TaP (tantalum phosphide) [I4$_{1}$md, no. 109], -2.4% uniaxial strain along [100]
functional: GGA-PBEsol
remark: without LO-TO splitting
highest zone-center phonon frequency: 412 cm⁻¹
experimental value: unstrained TaP (I41md): highest zone-centre phonon 411 cm⁻¹ (single crystal, Raman at room temperature)

ZnAl2S4, sheet
functional: revPBE
remark: without LO-TO splitting
highest zone-center phonon frequency: 562 cm⁻¹

CuMgO₂ [R-3m]
functional: GGA-PBEsol
remark: without LO-TO splitting
highest zone-center phonon frequency: 491 cm⁻¹

CoAgAl2 [P4/mmm]
functional: MACE-MPA-0 (machine-learned potential)
remark: without LO-TO splitting
highest zone-center phonon frequency: 344 cm⁻¹

Sn2CSi5 [Cmm2]
functional: PET-OMat-S (machine-learned potential)
remark: without LO-TO splitting
highest zone-center phonon frequency: 565 cm⁻¹

C$_{2}$SiTa [P3m1, no. 156]
functional: r²SCAN
remark: without LO-TO splitting
highest zone-center phonon frequency: 798 cm⁻¹

Ge$_{2}$SSe [Pmn2$_{1}$, no. 31]
functional: rVV10
remark: without LO-TO splitting
highest zone-center phonon frequency: 285 cm⁻¹

Ni$_{2}$AuSn intermetallic [Fm$\bar{3}$m, no. 225]
functional: PET-OMat-S (machine-learned potential)
remark: without LO-TO splitting
highest zone-center phonon frequency: 188 cm⁻¹

LaAgOSe [P3m1], on the lattice of LaAgOTe
functional: GGA-PBEsol
remark: without LO-TO splitting
highest zone-center phonon frequency: 279 cm⁻¹

HfS$_{2}$Se$_{2}$Zr [P$\bar{3}$m1, no. 164], +1% uniaxial strain along [1-100]
functional: PBE+D3(BJ)
remark: without LO-TO splitting
highest zone-center phonon frequency: 324 cm⁻¹

Ca2GeO4 [Pbam]
functional: GGA-PBE
remark: without LO-TO splitting
highest zone-center phonon frequency: 636 cm⁻¹

MgCdZnO$_{3}$ (magnesium cadmium zinc oxide) [P3m1, no. 156], +1% biaxial strain in the (0001) plane, other dimensions held
functional: GGA-PBEsol
remark: without LO-TO splitting
highest zone-center phonon frequency: 593 cm⁻¹